CdZn3Se2Te2 (Cm), +2.4% biaxial strain in the (001) plane; revPBE0; theoretical band gap 2.08 eV
ZrAs (P63/mmc), started as NiAs type; r2SCAN; theoretical band gap 0.00 eV
B20 PtAl, +3.6% uniaxial strain along [111]; HISS; theoretical band gap 0.00 eV; vs experiment: unstrained PtAl (P213): band gap 0 eV (a metal, no gap)
Ti3TaSi2 (Cmmm); HSE06; theoretical band gap 0.00 eV
Ga4N3As (P3m1), +1.5% biaxial strain in the (10-10) plane; LDA; theoretical band gap 0.00 eV
BaSrSc2Te6 (Cm); HSE06; theoretical band gap 1.67 eV
Cd3BeN2O (P4/mmm), on the lattice of Ca3BeN2O; r2SCAN; theoretical band gap 0.00 eV
Li4Mg3ZnAs4 (P-43m); PBEsol; theoretical band gap 1.18 eV
SrThBr6 (C2/m), on the lattice of CaThBr6; HSE06+D3(BJ); theoretical band gap 4.87 eV
Sr2CuZn (R3m); PBEsol; theoretical band gap 0.00 eV
CaO (P6_3/mmc), -0.75% biaxial strain in the (0001) plane; HSE06; theoretical band gap 4.89 eV; vs experiment: unstrained CaO (Fm-3m): band gap 7.03 eV
NaIn2ClBr2 (I4/mmm); GW (G0W0 from r²SCAN); theoretical band gap 3.05 eV